Formula  Symmetry  Case  experiment  Theory  Remark  Volume [Å³ per atom]
ordered In₀.₄Al₀.₆As₀.₂Sb₀.₈  Cm  -  -  DFT (r2SCAN)  -  30
LuCrO4  I41/amd  spins alternating (001) planes  LuCrO4 (I41/amd): volume 12.71 Å³/atom (diffraction)  DFT-PBEsol  -  13
TiNi2Al5  I4/mmm  -  -  EAM (force field)  doubtful: it relaxed to a cell whose proportions differ from the given one's by over 8%  16
cubic lanthanum cobaltite  Pm3̄m  -  volume 11.15 Å³/atom (diffraction)  PET-OMat-S (machine-learned potential)  -  11
Ba2HfNbSe6  P4/mmm  -  -  MACE-MPA-0 (machine-learned potential)  -  28
Ni₂Cu₄Al₉  P3̄m1  at a pressure of 10 GPa  -  EAM (force field)  -  14
ordered In₀.₆Ga₀.₄P₀.₄As₀.₆  R3m  -  -  PET-OMat-S (machine-learned potential)  -  26
silicon-V  -  relaxed from Cmcm  Si (Fd-3m): volume 20.02 Å³/atom (diffraction)  DFT-PBEsol  -  15
ordered In₀.₅Al₀.₂₅Ga₀.₂₅Se  P1  +0.8% isotropic strain within the (010) plane  -  DFT-PBEsol  -  26
MgTl2Se4  P-42m  -  -  PET-OMat-S (machine-learned potential)  -  31
ordered BeGe₀.₅Si₀.₅As₂  P1  -  -  hybrid DFT (HSE06)  -  19
LuAg₄  I4/m  -  volume 18.50 Å³/atom (diffraction)  DFT-PBEsol  -  18